First-principles data

Calculations on hexagonal CrTaSe2Te2 in P-6m2 with rVV10 (remark: not the ground state) yield an average volume per atom of 24.7 A^3/atom.
Calculations on rhombohedral NiAl3 (nickel trialuminide) in R-3m with DFT (PBE) yield an average volume per atom of 14.6 A^3/atom.
Calculations on rhombohedral Sc2In2Te3 in R-3m with PBE+D3(BJ) yield an average volume per atom of 29.5 A^3/atom.
With DFT-LDA, we obtain for monoclinic ordered Ge0.5Si0.5O2 in P2_1 an average volume per atom of 13.8 A^3/atom.
With r2SCAN meta-GGA, we obtain for LiAuSb in P4/nmm an average volume per atom of 22.4 A^3/atom.
Calculations on WS3 in Pm-3m with DFT (PBEsol) yield an average volume per atom of 25.0 A^3/atom.
With DFT (PBE), we obtain for α-ZrSi in Pnma (+3% biaxial strain in the (001) plane) an average volume per atom of 18.6 A^3/atom. In experiments on unstrained ZrSi (Pnma), the volume is 17.41 Å³/atom (diffraction).
Calculations on orthorhombic LaAlO3 (LAO) in Imma with DFT (PBE) yield an average volume per atom of 11.2 A^3/atom. Measurements on LaAlO3 (Pm-3m) find a volume of 11.08 Å³/atom (diffraction).